Computed values

## Ca₃Sb₂S₄Te₂ [No. 166], biaxial ε_∥ = -1.5%, (0001) plane
TPSS results
calculated band gap: 1.25 eV

## NiPdZn2As2 [P-4m2], +1.5% uniaxial strain along [100]
DFT-HSE06 results
calculated band gap: 0.00 eV

## In₂Mg [No. 12]
DFT-r2SCAN results
calculated band gap: 0.00 eV

## ordered Mg₀.₅Cd₀.₅Te [No. 122]
DFT-HSE06 results
calculated band gap: 2.37 eV

## CaPd₂P₄ [No. 139]
WC results
calculated band gap: 0.00 eV

## Ge2SSe3 [P-1], on the lattice of Hf2SSe3
DFT-HSE06 results
calculated band gap: 0.50 eV

## KNaRb₂Se₂ [No. 99]
DFT-PBEsol results
calculated band gap: 1.39 eV

## ordered CdS₀.₇₅Te₀.₂₅ [No. 115]
DFT-r2SCAN results
calculated band gap: 0.97 eV

## PtAu₃ [No. 12], biaxial ε_∥ = +2.4%, (001) plane
optB88-vdW results
calculated band gap: 0.00 eV

## Cd₂InPN₄ [No. 31]
DD-RSH-CAM results
calculated band gap: 1.75 eV

## MgZn₃SeTe₂S [No. 6]
r²SCAN+rVV10 results
calculated band gap: 0.82 eV

## ordered In₀.₂₅Al₀.₇₅Se [No. 186], at 3 gigapascals
rVV10 results
calculated band gap: 0.81 eV

## MgScNO [No. 123]
DD-RSH-CAM results
calculated band gap: 2.35 eV

## InAl₃AsSb₃ [No. 6]
DFT (LDA) results
remark: doubtful: the gap is so narrow that the bands may be crossed or inverted
calculated band gap: 0.12 eV

## 4H-gallium selenide, under uniaxial strain of +1% in the [112̄0] direction
GW (G₀W₀@PBEsol) results
calculated band gap: 1.73 eV
experiment: GaSe (P63mc): band gap = 3.0 eV (film, 2 layers, 77 K, scanning tunnelling spectroscopy)

## K2NaSb [F-43m]
DFT-HSE06 results
calculated band gap: 1.27 eV

## Au3Ga3SSe5 [Cm]
HSE06+D3(BJ) results
calculated band gap: 0.00 eV

## In₅GaP₅As [No. 156]
DFT-HSE06 results
calculated band gap: 0.93 eV

## dimolybdenum carbide (Mo₂C) [No. 164]
HSE03 results
calculated band gap: 0.00 eV
experiment: MoC0.5 (alloy, β, hexagonal, P63/mmc): band gap = 0 eV (a metal, no gap)

## TaVSi₂P₂ [No. 99], keeping the TaVSi₂As₂ lattice
WC results
calculated band gap: 0.00 eV

## TiVN [No. 129]
HISS results
calculated band gap: 0.00 eV

## Mg2Cd2HgSeTe4 [Cm], -3% biaxial strain in the (010) plane, other dimensions held
DFT-PBEsol results
calculated band gap: 0.85 eV

## BaTiN₂ [No. 129]
DFT-HSE06 results
calculated band gap: 1.65 eV

## Ba3MgTe4 [Pm-3m]
DFT-HSE06 results
calculated band gap: 0.37 eV

## AsNO [No. 145], keeping the PNO lattice
DFT-HSE06 results
calculated band gap: 4.27 eV

## Mg₂Ge₂PBi₃ [No. 5], [001], [010] shear strain component = +6.75%
DFT-PBEsol results
calculated band gap: 0.00 eV

## Ba2CaAl2As4 [C2/m]
DFT-HSE06 results
calculated band gap: 0.88 eV

## AlB₂P₂As [No. 119], biaxial ε_∥ = +1%, (001) plane
HSEsol results
calculated band gap: 1.30 eV

## RbCaH₂F [No. 123]
WC results
calculated band gap: 2.88 eV

## Pd₇Sb [No. 225]
DFT-r2SCAN results
calculated band gap: 0.00 eV

## Rb2NaInF6 [I4/m], +2.4% biaxial strain in the (110) plane
HISS+SOC results
calculated band gap: 8.76 eV

## α-iron disilicide, biaxial ε_∥ = -0.8%, (001) plane
MS2 results
calculated band gap: 0.00 eV
experiment: unstrained FeSi2 (β, Cmce): band gap = 0.85 eV (direct)